Computed values

Calculations on N3NbSr2 (space group C2/c) (+2% biaxial strain in the (001) plane, other dimensions held) with r²SCAN (remark: doubtful) yield a mean electron mass of 1.97 electron masses. As measured, unstrained NiPt (disordered, Fm-3m) has a saturation moment per atom of 0.25 μB (disordered, vibrating sample magnetometer). Calculations on NiPt (space group Amm2) (+0.5% uniaxial strain along [001]) with r²SCAN yield a net moment of 0.64 μB per atom. With r2SCAN+SOC, we obtain for ErPtSb (space group P4_2/mmc) a density of states within about 0.4 eV of the Fermi level of 1.464 states/eV per atom, a largest spin moment on one atom of 2.710 μB and a largest orbital moment on one atom, in size of 1.087 μB. Calculations on Ti2SiGe (space group C2/m) (-0.5% biaxial strain in the (100) plane) with GGA-PBEsol yield a volume of 14.8 Å³ per atom. Calculations on BaO2Pb (space group P4/mmm) with MACE-MPA-0 (machine-learned potential) yield a volume of 20.1 Å³ per atom. Calculations on Au2BaSe4Si (space group I222) with r²SCAN yield an energy of formation of -0.87 eV per atom. With r²SCAN, we obtain for B4Nb3 (space group Immm) (+2% biaxial strain in the (100) plane) a density of states within about 0.2 eV of the Fermi level of 0.297 states/eV per atom, an energy relative to the unstrained cell of 15.19 meV/atom and a mean in-plane stress, positive in tension of 11.12 GPa. With GGA-PBEsol, we obtain for MnFe3PdPt5 (space group Pmm2) (remark: not the ground state) a density of 15.57 g/cm³, a mean distance to the nearest neighbour of 2.659 Å, a lattice constant a of 2.728 Å, a lattice constant b of 3.709 Å, a lattice constant c of 13.75 Å and a mean distance from the Pt site to its 12 nearest neighbours of 2.701 Å. Calculations on CsNa2AsSe4 (space group I-42m) with GGA-PBEsol yield a lowest optical phonon at the zone centre (negative if imaginary) of 25.20 cm⁻¹. With BLYP, we obtain for FMg6NSi2 (space group Fm-3m) (+1.6% biaxial strain in the (111) plane) an energy relative to the unstrained cell of 3.096 meV/atom and a mean in-plane stress, positive in tension of 1.828 GPa. Calculations on AgFe2SbTe4 (space group Fmm2) with r²SCAN (remark: not the ground state) yield a volume of 32.0 Å³ per atom. Calculations on C2N2SSc8Se3 (space group C2/m) with r²SCAN yield a volume of 15.6 Å³ per atom. Calculations on ScAg5As (space group P4/mmm) (on the lattice of ScPd5As) with r²SCAN yield a mean distance to the nearest neighbour of 2.609 Å and a mean distance from the Ag site to its first shell of neighbours of 2.790 Å. Calculations on HfO6V3 (space group R-3) with r²SCAN yield an energy of formation of -2.88 eV per atom. Calculations on IrNi3Si4Zr2 (space group P-4m2) with GGA-PBEsol yield a volume of 13.8 Å³ per atom. With vdW-DF-cx, we obtain for Ca3Se4Sn (space group P4/mmm) an energy of formation of -1.79 eV per atom. Calculations on Co4CuPt5 (space group P4/mmm) (+3% biaxial strain in the (001) plane) with HISS yield a computed band gap of 0.00 eV. With r²SCAN, we obtain for Hg4SeS (space group R-3m) an energy of formation of -0.02 eV per atom. In the lab, Li3Sb (Fm-3m) shows a smallest direct gap of 3.1 eV (film, optical). Calculations on α-Li3Sb with PBEsol+SOC yield a computed smallest direct gap of 1.629 eV. Calculations on InAl2As3 (space group Imm2) (+2% uniaxial strain along [001], other dimensions held) with GGA-PBEsol yield a mean electron mass of 0.06 electron masses. With GGA-PBEsol, we obtain for CrNi6Sn (space group P4/mmm) (+1% uniaxial strain along [001]) a volume of 11.6 Å³ per atom. With HSE, we obtain for Cd4Fe5Mn (space group P4/mmm) a computed band gap of 0.00 eV. Calculations on GaLaLi (space group P6_3/mmc) with LDA yield an energy of formation of -0.36 eV per atom. Calculations on BeHgMg2Te4 (space group P3m1) with GGA-PBEsol yield a computed smallest direct gap of 0.782 eV. With r²SCAN, we obtain for AlInO6W (space group P-31c) (-2.4% biaxial strain in the (11-20) plane) a volume of 10.7 Å³ per atom. With HSE, we obtain for Ba2CuPd3Zn4 (space group C222) a computed band gap of 0.00 eV. Calculations on Hf4MoSi3C8 (space group P3m1) with PBEsol+DMFT yield a computed band gap of 0.00 eV. In experiments on Se2Si (phase not stated) at ambient pressure, the band gap is 2.4 eV. With vdW-DF2, we obtain for Se2Si (space group Ibam) (at 2 GPa) a computed band gap of 1.64 eV. With HSE, we obtain for Al7As7BiIn (space group Cm) an energy of formation of -0.51 eV per atom. Calculations on AuPbTeF (space group P4/nmm) (on the lattice of AgPbTeF) with GGA-PBEsol yield an elastic constant C33 of 61.78 GPa, an elastic constant C44 of 21.55 GPa, a Poisson's ratio (Hill average) of 0.364, a longitudinal speed of sound in a polycrystal of 2.828 km/s, a transverse speed of sound in a polycrystal of 1.308 km/s and an elastic Debye temperature of 157.1 K. With HSE, we obtain for Cu2LaLuO4 (space group P-3m1) an elastic constant C33 of 252.4 GPa, an elastic constant C44 of 13.62 GPa, a Poisson's ratio (Hill average) of 0.373, a longitudinal speed of sound in a polycrystal of 4.999 km/s, a transverse speed of sound in a polycrystal of 2.248 km/s and an elastic Debye temperature of 296.6 K. With PBE0, we obtain for HfI2O (space group R3m) (at 1.5 GPa) a computed smallest direct gap of 2.477 eV and a median energy of the optical transitions of 6.755 eV.